rev-vdW-DF2 gives orthorhombic BaPdZn$_{2}$Sn (space group Imm2) (P = 2 GPa) a D(E) averaged from about 0.2 eV below to about 0.2 eV above E$_{F}$ of 0.425 states/eV per atom.

hybrid DFT (HSE06) predicts that orthorhombic HgZn$_{3}$SeTe$_{3}$ (space group Amm2) has a theoretical band gap E$_{g}$ of 0.93 eV.

DFT (r2SCAN) predicts that LaAlBr6 (space group Fm-3m) has a min. optical phonon freq. at Γ (imag. as negative) of -33.37 1/cm.

DFT (r2SCAN) gives tetragonal CdGeBi$_{2}$ (space group I-42d) a ρ of 7.185 g/cm^3, a mean NN distance of 2.797 Å, a unit-cell parameter a of 6.623 Å, a c-axis lattice parameter of 12.71 Å and an average nearest-neighbor distance at the 4-coordinate Ge site of 2.762 Å.

DFT-PBEsol gives cubic ScRhZn$_{4}$ (space group F-43m) (+2.4% strain along the [001] axis, no transverse cell relaxation) (remark: doubtful) an ε$_{∞}$ (isotropic average) of 30.24 and a polarization-averaged long-wavelength refractive index of 5.499.

Experiment gives V2AlC (P63/mmc) a formation enthalpy of -188 kJ/mol (give or take 0.037, at 298 K, from a reaction's equilibrium temperature). DFT (r2SCAN) gives rhombohedral vanadium aluminium carbide (space group R-3m) a formation energy from the elements of -0.52 eV atom⁻¹.

hybrid DFT (HSE06) predicts that tetragonal NbAuAl$_{2}$ (space group P4/mmm) (-1% (100) biaxial strain) has a D(E) averaged from about 0.2 eV below to about 0.2 eV above E$_{F}$ of 0.226 states/eV per atom, a mean Fermi speed of 6.602 10⁵ m/s, a strain energy of 2.568 meV per atom and an average in-plane stress (tensile positive) of -2.647 GPa.

MS2 gives hexagonal KLuO$_{2}$ (space group P6$_{3}$/mmc) a hole effective mass m$_{h}$* harmonically averaged over directions of 1.242 m_0.